Calculated properties

DFT-r2SCAN predicts that TlAsSe2 (No. 4) has a volume per atom of 30.0 A^3/atom. Experimentally, TlAsSe2 (P21/c) has a volume of 27.29 Å³/atom (293 K, diffraction).
DFT-r2SCAN predicts that LuScAl2O6 (Pmn21) has a volume per atom of 9.6 A^3/atom.